Simulation summary

compound	symmetry	system	theory	remark	result	observed
Mg2Si	Fm-3m	+2% biaxial strain in the (111) plane	AM05	-	volume per atom 21.8 Å^3/atom	unstrained Mg2Si (Fm-3m): volume 21.22 Å³/atom (diffraction)
CaMg3C6	Pm	-	DD-PBE0	-	theoretical energy band gap 2.33 eV	-
tetragonal SnZrSe4	I-4, no. 82	-	PBEsol	-	elastic stiffness constant C33 26.23 GPa; elastic stiffness constant C44 9.28 GPa; Poisson's ratio νH in the Hill approximation 0.296; polycrystalline longitudinal elastic wave velocity vl 2.116 km/s; S-wave velocity of the polycrystalline material 1.139 km/s; ΘD (elastic) 121.3 K	-
trigonal Ta3Nb2CN4	P3m1, no. 156	-	SevenNet-l3i5 (machine-learned potential)	-	volume per atom 11.1 Å^3/atom	-
cubic Ba6TiO8	Fm-3m, no. 225	-	HSEsol	-	theoretical energy band gap 3.32 eV	-
Na2CsNbO4	I-42m	-	GAM	-	shear modulus (VRH average) 18.17 GPa; isotropic Young's modulus in the Voigt–Reuss–Hill (VRH) scheme 46.80 GPa; elastic stiffness constant C11 73.48 GPa; elastic stiffness constant C12 28.10 GPa; elastic stiffness constant C13 23.53 GPa	-
rhombohedral Rb4KH5	R-3m, no. 166	(0001)-plane biaxial strain: -2%	r²SCAN	-	total (electronic + ionic) dielectric constant 7.2	-
monoclinic KVBr6	C2/m, no. 12	-	N12	-	theoretical energy band gap 0.41 eV	-
tetragonal GaIn2AlN4	I-4, no. 82	-	PET-OMAD-S (machine-learned potential)	-	elastic stiffness constant C44 102.1 GPa; Poisson's ratio νH in the Hill approximation 0.311; empirically predicted hardness HV 10.35 GPa; polycrystalline longitudinal elastic wave velocity vl 6.400 km/s; S-wave velocity of the polycrystalline material 3.351 km/s; ΘD (elastic) 474.5 K	-
AlIn2GaO6	P-6m2	-	PBEsol	-	total (electronic + ionic) dielectric constant 11.7	-
monoclinic Sn3C2Ge	Cm, no. 8	-	PBEsol	-	theoretical energy band gap 0.00 eV	-
gamma-SrRh2As2	-	-	vdW-DF3-opt1	-	theoretical energy band gap 0.00 eV	-
tetragonal ScInN2	P-4m2, no. 115	uniaxially strained by +1.5% along [001], zero transverse strain	rSCAN	-	E(ε) − E(0) 1.169 meV atom⁻¹; stress along the uniaxial loading direction (positive for tension) 2.589 GPa	-
Cu2AlBSe4	I-4	-3% uniaxial strain along [001]	PET-MAD-S 1.6 (machine-learned potential)	-	volume per atom 19.1 Å^3/atom	-
cubic HfScZnGa	F-43m, no. 216	-	LDA	-	heat of formation -0.44 eV/atom	-
monoclinic TaNbPt2Pd8	C2/m, no. 12	-	r2SCAN-L	-	density of states within about 0.4 eV of the Fermi energy 0.653 states/eV per atom	-
Heusler ScCu2In	-	-	PBEsol	without LO-TO splitting	ω_max(Γ) 237 cm⁻¹	-
hexagonal CsZnAs	P63/mmc, no. 194	-	PBEsol	doubtful: two programs disagree under PBEsol	average lattice thermal conductivity at room temperature 2.485 W/(m·K); 300 K lattice thermal conductivity (LTC) transverse to the c axis 3.133 W/(m·K); c-axis lattice thermal conductivity at room temperature 1.189 W/(m·K); isotropic average of the lattice thermal conductivity tensor at room temperature in the absence of isotopic disorder 2.516 W/(m·K)	-
AgHg2GaTe4	I-42m	-	PBEsol	without LO-TO splitting	ω_max(Γ) 192 cm⁻¹	-
rhombohedral HfZr3F8	R3m, no. 160	-	HSE06+D3	without LO-TO splitting	ω_max(Γ) 467 cm⁻¹	-
orthorhombic Ta2NbSi	Ama2, no. 40	(010)-plane biaxial strain: +1%	PET-MAD-S 1.6 (machine-learned potential)	-	volume per atom 16.8 Å^3/atom	-
tetragonal MgZr2Rh	P4mm, no. 99	external pressure of 1.5 GPa	PBEsol	-	density of states within about 0.2 eV of the Fermi energy 0.485 states/eV per atom; Fermi-surface average of vF 4.073 10⁵ m/s	-
orthorhombic ZrAu	Pmma, no. 51	-	vdW-DF3-opt1	doubtful: it includes the strain energy of another functional's geometry	heat of formation -0.55 eV/atom	-
triclinic Cs2Nb2TeSSe4	P1, no. 1	-	r2SCAN-L	-	density of states within about 0.2 eV of the Fermi energy 0.283 states/eV per atom	-
rhombohedral SbTlF6	R-3, no. 148	-	PBEsol	-	bulk modulus B 2 GPa	-
AsTe2	C2/m	+3% shear strain between [001] and [010]	PET-OMat-S (machine-learned potential)	-	softest optical mode frequency at q = 0 (negative if unstable) -35.95 cm⁻¹	-
cubic LaYInZn	F-43m, no. 216	-	PBEsol	-	heat of formation -0.41 eV/atom	-
trigonal MoSiGe	P3212, no. 153	(0001)-plane biaxial strain: +0.75%	HISS	-	volume per atom 13.9 Å^3/atom	-
monoclinic Mo2WSe6	Cm, no. 8	external pressure of 1 GPa	HSE06+D3	-	longest Se–neighbour distance in the first coordination sphere 2.507 Å; (V − V0)/V0 -2.810 %	-
hexagonal TiBiS2	P-6m2, no. 187	[11-20]–[0001] shear strain: +3.6%	PBEsol	-	magnetic moment 0.09 μ_B/atom	-
monoclinic ZrTiHfS6	Cm, no. 8	-	rVV10	-	volume per atom 21.9 Å^3/atom	-
tetragonal InGa2PAs2	I-4m2, no. 119	-	HSE06	-	theoretical smallest valence-to-conduction band gap at the same k-point 1.174 eV; direction-averaged hole mass mh (harmonic mean) 0.146 m_0	-